DFT results

chalcopyrite AgGaTe₂ by DFT-HSE06 → calculated E_g 1.25 eV [experimental value: band gap = 1.32 eV (chalcopyrite, direct)]
Co₃Al [Fm-3m] by derived from the RPA on the volume (on r2SCAN's orbitals) → ρ_RPA 7.32 g/cm^3
CoAlF5 [Immm], (110) surface by DFT-r2SCAN → VBM depth below vacuum 6.30 eV
Zr₂TiN [Immm] by PBEsol+DMFT at 600 K with a fixed double counting, paramagnetic → calculated paramagnetic-phase band gap from dynamical mean-field theory 0.0 eV, m*/m_DFT from DMFT 1.08, γ per formula unit (DMFT) 7.8 mJ/(mol K²), maximum root-mean-square z component of the instantaneous local moment in DMFT 1.55 Bohr magnetons, max. long-lived local moment m_z (DMFT, PM phase) 0.14 Bohr magnetons
ordered GaSe₀.₅S₀.₅ [P-3m1] by r2SCAN+rVV10 → formation enthalpy -0.71 eV per atom
Lu2O3 [Ia-3] by DFT-r2SCAN → formation enthalpy -3.86 eV per atom [experimental value: formation enthalpy = -1878.2 kJ/mol (298.15 K)]
ordered Ta₀.₅Nb₀.₅O₂ [P2₁] by DFT-r2SCAN → formation enthalpy -2.83 eV per atom
MgTi₄Co₅ [R-3m] by DFT-PBEsol → formation enthalpy -0.35 eV per atom
Al₂VO₅ [Cmcm] by r2SCAN+DMFT on the frontier bands at 600 K → single-axis instantaneous local moment (frontier-band DMFT) 1 Bohr magnetons
K2AuP [Cmcm] by AFQMC on cohesion (against r2SCAN+rVV10) → AFQMC correction to E_coh -0.16 eV per atom
Ra₃CaN₂F₂ [Cm] by DFT-r2SCAN → formation enthalpy -1.84 eV per atom
CaCuP (0001) surface [P6₃/mmc] by DFT-r2SCAN → surface formation energy 1.23 J/m2
Ni3Sb2Te2 [Cm] by DFT-PBEsol → cell volume per atom 19.2 A^3/atom
BaAl₂H₈ (100) surface [P4/mnc] by DFT-r2SCAN → VBM depth below vacuum 5.71 eV
NaMgVO₄ [Cmcm] by DFT-HSE06 → calculated E_g 5.28 eV
ZrRhSn [P-62c] by DFT-r2SCAN → elastic shear modulus 68 GPa, E 179 GPa
MgBe2N2 [P-3m1] by diffusion Monte Carlo on cohesion (with LDA's fixed nodes) → cohesive energy E_coh from diffusion quantum Monte Carlo 4.79 eV per atom
HfCd [P4/nmm] by r2SCAN+rVV10 → cell volume per atom 20.9 A^3/atom
MnPd₂ [Pnma] by DFT-r2SCAN → formation enthalpy -0.46 eV per atom
NaSr2 [P4/nmm] by DFT-r2SCAN → crystal density 2.19 g/cm^3, decomposition energy (negative if stable) 11 meV/atom, cohesion energy 1.55 eV per atom, DOS at E_F 0.75 per eV per atom
orthorhombic I [Cmce] by r2SCAN+rVV10 → cell volume per atom 41.0 A^3/atom [experimental value: volume = 41.15 Å³/atom (100 K, diffraction)]
barite-type BaBeF₄ by r2SCAN+rVV10 → formation enthalpy -3.98 eV per atom
MgHfO₃ [R3c] by DFT-HSE06 → calculated E_g 6.96 eV
Ba(SCN)2 [C2/c] by DFT-r2SCAN → elastic shear modulus 10 GPa, E 25 GPa
Li₂FeTiO₄ [Cm] by DFT-r2SCAN → cell volume per atom 8.9 A^3/atom
Co2GaSn [Fm-3m] by DFT-r2SCAN → bulk modulus B 159 GPa
ScAlO₃ [Pm-3m] by DD-r2SCANH → excess of the smallest direct bandgap over the fundamental bandgap at the DD-r2SCANH level 0.97 eV
Ag₃NiF₆ [P2₁/c] by r2SCANh → cell volume per atom 13.3 A^3/atom
La₂Rh₂Au [Cmmm], compare: elements by DFT (LDA) → volume in the local-density approximation 21.51 A^3/atom, energy of formation ΔE_f (DFT-LDA) -0.695 eV per atom
Ba₃Sb₂O₆ [P-1] by diffusion Monte Carlo on cohesion (with LDA's fixed nodes, against r2SCAN) → diffusion Monte Carlo correction to the cohesive energy -0.11 eV per atom
CsVN₂ [Fd-3m] by DFT-r2SCAN → formation enthalpy -0.97 eV per atom
calcium ferrite-type SrIn₂O₄ by DFT-HSE06 → calculated E_g 3.53 eV [experimental value: band gap = 3.6 eV (tunnel structure)]